First-principles data

Compound & Space group & Case & measured & Functional & Remark & Result \\
\hline
rhombohedral GeNi4Si3 & R3, #146 & - & - & GGA-PBEsol & - & mean atomic volume 11.5 Å³ per atom \\
BaCo2As2 & I4/mmm & (101) surface, 3.7 Å film & - & WC & - & vacuum work function 4.00 eV \\
monoclinic aluminum tantalum nitride (Al3Ta3N8) & Pm, #6 & neutral vacant Al site (Vac_Al) (site 3 of 3), cell size N_atoms = 42 & - & r2SCAN0 & - & computed HOMO-LUMO gap 1.752 eV; total magnetization of the cell 3 μB; largest local magnetic moment (spin contribution) 0.574 μB \\
tetragonal nickel boride (Ni2B) & I4/mcm, #140 & neutral antisite Ni on the B sublattice (Ni_B), supercell of 24 atoms, under boron-rich conditions & - & GGA-PBE & - & defect formation energy 2.85 eV \\
orthorhombic AsCs2PSi & Ima2, #46 & neutral antisite P on the As sublattice (P_As), cell size N_atoms = 30 & - & HSE06@PBE & - & computed largest spacing between adjacent energy levels near the Fermi level 1.928 eV; computed HOMO-LUMO gap 1.928 eV \\
Mo2S2SeTe & P3m1 & neutral Te vacancy, 24-atom cell & - & r2SCAN+D3(BJ) & doubtful & total magnetization of the cell 0.125 μB; largest local magnetic moment (spin contribution) 0.047 μB \\
monoclinic SSe2 & C2, #5 & - & - & PBE+D3(BJ) & doubtful & directional harmonic mean hole mass ⟨1/mh*⟩⁻¹ 0.316 m_e \\
monoclinic Bi2P2STe2 & P2/m, #10 & - & - & GGA-PBEsol & - & calculated density 7.243 g/cm3; mean distance to the closest neighbouring atom 2.669 angstrom; lattice parameter a 6.627 angstrom; b lattice parameter 3.966 angstrom; length of lattice vector c 13.73 angstrom; β (conventional cell) 102.8 ° \\
AlBN2 & P3m1 & neutral Al vacancy, under -1% of biaxial strain in the (0001) plane, 36-atom cell & - & GGA-PBEsol & doubtful & largest local magnetic moment (spin contribution) 0.475 μB \\
CoAuIn2Al2 & R-3m & - & - & PET-OMat-S (machine-learned potential) & - & elastic constant C44 37.87 GPa \\
monoclinic CoCu4 intermetallic & C2/m, #12 & (100) surface, 11.0 Å thin film & - & MACE-MPA-0 (machine-learned potential) & - & surface energy σ 1.64 J m⁻² \\
hexagonal close-packed Zr & - & - & volume 23.28 Å³/atom (diffraction) & r²SCAN & - & mean atomic volume 23.5 Å³ per atom \\
HfO2 & P42/nmc & under +2.25% of biaxial strain in the (001) plane & unstrained HfO2 (phase not stated): band gap 5.8 eV (approximate value) & HSE06@PBE & - & computed largest spacing between adjacent energy levels near the Fermi level 6.162 eV; computed HOMO-LUMO gap 6.162 eV \\
monoclinic iridium bromide (IrBr3) & C2/m, #12 & sheet, 2L & - & HSE06@PBE & - & computed band gap 2.92 eV \\
cubic K2CrF6 & Fm-3m & - & - & GGA-PBEsol & doubtful & density of electronic states g(E) within roughly 0.4 eV on either side of the Fermi level 0.423 states/eV per atom; spin polarization ratio near the Fermi energy 100 % \\
Cd2Sb2O7 & Fd-3m & neutral O vacancy (4-fold site), 44-atom cell, from the pure elements & - & r²SCAN & doubtful: it includes the strain energy of another functional's geometry & defect formation energy 4.06 eV \\
tetragonal Fe2B & I4/mcm & (101) surface, 6.4 Å film & - & GGA-PBEsol & - & surface energy σ 3.14 J m⁻² \\
rhombohedral magnesium hafnium oxide (MgHfO3) & R-3, #148 & - & - & GGA-PBE & - & elastic constant C44 66.93 GPa; Poisson's ratio (Voigt–Reuss–Hill average) 0.285; isotropic aggregate VP 5.925 km/s; transverse wave speed cT in a polycrystalline solid 3.251 km/s; Debye temperature ΘD from the average sound velocity 475.4 K \\
SnGeTe2 & P4/mmm & (110) surface, 9.1 Å film & - & LDA & doubtful & vacuum work function 4.23 eV \\
tetragonal magnesium tantalum niobium oxide (MgTaNbO6) & P4_2nm, #102 & (100) surface, 4.8 Å thin film & - & GGA-PBE & - & mean distance to the closest neighbouring atom 1.883 angstrom; film thickness t from the outermost nuclear positions 4.506 angstrom; min. internuclear distance 1.798 angstrom \\
weberite-type F7GaNa2Ni & - & - & - & GGA-PBEsol & not the ground state & maximum zone-centre phonon frequency ω_max of the modelled cell 571.7 cm⁻¹; largest local magnetic moment (spin contribution) 1.638 μB \\
L21 AlFe2Nb & - & (110) surface, 4.2 Å thin film & - & GGA-PBEsol & doubtful: it includes the strain energy of another functional's geometry & surface energy σ 2.75 J m⁻² \\
monoclinic Ag2CO3 & - & (001) surface, 4.9 Å thin film & - & r²SCAN & - & surface energy σ 0.50 J m⁻² \\
tetragonal cobalt silver antimonide (Co3Ag3Sb2) & P4mm, #99 & - & - & GGA-PBEsol & - & density of electronic states g(E) within roughly 0.4 eV on either side of the Fermi level 0.882 states/eV per atom; spin polarization ratio near the Fermi energy -45.88 %; largest local magnetic moment (spin contribution) 1.597 μB \\
hexagonal yttrium scandium boride (YSc3B8) & P6/mmm, #191 & - & - & GGA-PBEsol & - & density of electronic states g(E) within roughly 0.4 eV on either side of the Fermi level 0.309 states/eV per atom; E_mix (ref. ScB2 and YB2, both P6/mmm) 24.40 meV atom⁻¹ \\
Pt & Fm-3m & neutral B interstitial, 27-atom cell & - & GGA-PBE & doubtful & density of electronic states g(E) within roughly 0.4 eV on either side of the Fermi level 1.345 states/eV per atom \\
BiMnSbTe4 & - & neutral vacant Te site (Vac_Te) (next to 3 Sb) in a sheet, cell size N_atoms = 28 & - & GGA-PBEsol & - & thickness between the outermost atoms 10.57 angstrom; mean outward relaxation of the nearest neighbours around the defect -0.128 angstrom; largest atomic shift in the host crystal 0.143 angstrom \\
monoclinic tin germanide (Sn4Ge3) & C2/m, #12 & (001) surface, 18.4 Å thin film & - & GGA-PBEsol & - & vacuum work function 4.24 eV \\
tetragonal tin copper oxide (Sn3CuO4) & P4mm, #99 & In incorporated on the Cu sublattice (In_Cu), sublattice concentration 1/4 & - & rVV10 & - & density of electronic states g(E) within roughly 0.4 eV on either side of the Fermi level 0.186 states/eV per atom \\
B2 RuSc & - & (110) surface, 13.6 Å thin film & - & GGA-PBE & - & surface energy σ 1.82 J m⁻² \\
trigonal SSe5Sn2Ti & P3m1, #156 & neutral antisite S on the Se sublattice (S_Se) (site 4 of 5), cell size N_atoms = 36 & - & PBE+D3(BJ) & - & computed HOMO-LUMO gap 0.019 eV \\
Sn3SSeTe & P3m1 & neutral Se interstitial, 24-atom cell, from the pure elements & - & PET-OMat-S (machine-learned potential) & - & defect formation energy 1.70 eV \\